DFT results

## Cs2LiSbCl6 in P4/mmm
HSE results
computed minimum direct band gap: 0.614 eV

## ZnPb3O4 in P4mm
PBE+D3(BJ) results
hole effective mass (harmonic mean over directions): 1.932 mₑ

## FePtPd in P3m1
revPBE results
remark: not the ground state
computed band-gap energy: 0.00 eV

## Pd2IrNiGe2 in P-6m2
GGA-PBE results
remark: doubtful: it includes the strain energy of another functional's geometry
ΔH_f: -0.26 eV/atom

## In7P5As2 in R3m, -1.2% uniaxial strain along [0001]
MACE-MPA-0 (machine-learned potential) results
strain energy per atom: 1.153 meV per atom
σ_uniaxial (tensile > 0): -1.118 GPa

## HNiS2 in Cmcm
GGA-PBEsol results
mass density: 3.716 g cm⁻³
mean nearest-neighbour distance: 1.924 Å
a: 3.325 Å
b-axis lattice constant: 13.97 Å
c: 4.764 Å
average distance from the Ni site to its 6 nearest neighbors: 2.282 Å

## PbGeO2 in Cm
DFT-LDA results
CBM effective mass: 0.48 mₑ

## HfTi2NiSi4 in Pm, +1.5% biaxial strain in the (100) plane
r²SCAN results
a: 4.862 Å
b-axis lattice constant: 3.749 Å
c: 6.889 Å
mass density: 5.979 g cm⁻³
mean nearest-neighbour distance: 2.420 Å
shortest center-to-vertex distance in the Ti coordination polyhedron: 2.578 Å

## Y2C2N4O in C2/c, -0.5% biaxial strain in the (001) plane
GGA-PBE results
a: 12.80 Å
b-axis lattice constant: 5.886 Å
c: 5.889 Å
mass density: 4.223 g cm⁻³
mean nearest-neighbour distance: 1.587 Å
shortest center-to-vertex distance in the C coordination polyhedron: 1.231 Å

## Mg5ZnO6 in P31m, at 20 GPa
r²SCAN+D3(BJ) results
volume per atom: 9.8 Å3/atom

## Ca4SbAs in I4mm
WC results
computed band-gap energy: 0.00 eV

## CoNiCu2 in Pmm2
GGA-PBE results
volume per atom: 11.4 Å3/atom

## CoNi3Ge2Si2 in P4mm, -0.8% uniaxial strain along [001]
GGA-PBEsol results
density of states within about 0.2 eV of the Fermi energy: 0.224 states/eV per atom
strain energy per atom: 0.745 meV per atom
σ_uniaxial (tensile > 0): -2.441 GPa

## Cd2SSe in P-4m2
r²SCAN results
lowest zone-center optical phonon frequency (negative if imaginary): 46.97 1/cm

## PdCu5Sn6 in P-3m1
r²SCAN results
ΔH_f: -0.08 eV/atom

## PbSi2Ge3 in I-4m2, Imm2 order
PW91 results
computed band-gap energy: 0.00 eV

## WMo3S4Se4 in Pm, -1% biaxial strain in the (001) plane
GGA-PBE results
remark: doubtful
CBM effective mass: 0.56 mₑ

## Li2SnWO6 in P4/m
r²SCAN results
volume per atom: 11.2 Å3/atom

## BaSrTi2O6 in Fm-3m
GGA-PBE results
volume per atom: 12.7 Å3/atom

## RhCo in P-6m2, -2.4% biaxial strain in the (10-10) plane
GGA-PBEsol results
magnetic moment: 1.09 Bohr magnetons per atom

## CuPtMn2 in F-43m
GGA-PBE results
remark: not the ground state
magnetic moment: 1.77 Bohr magnetons per atom

## BiSbO4 in Cmmm, +1.6% biaxial strain in the (001) plane
GGA-PBEsol results
remark: without LO-TO splitting
highest Γ-point phonon frequency: 661 1/cm
measured: unstrained BiSbO4 (C2/c): highest zone-centre phonon 783 cm⁻¹ (powder, Raman)

## HfZrO4 in P2_1/m
GGA-PBE results
CBM effective mass: 0.88 mₑ

## rock-salt TiN, +3.6% biaxial strain in the (001) plane
GGA-PBE results
volume per atom: 10.1 Å3/atom
measured: unstrained TiN (Fm-3m): volume 9.49 Å³/atom (diffraction)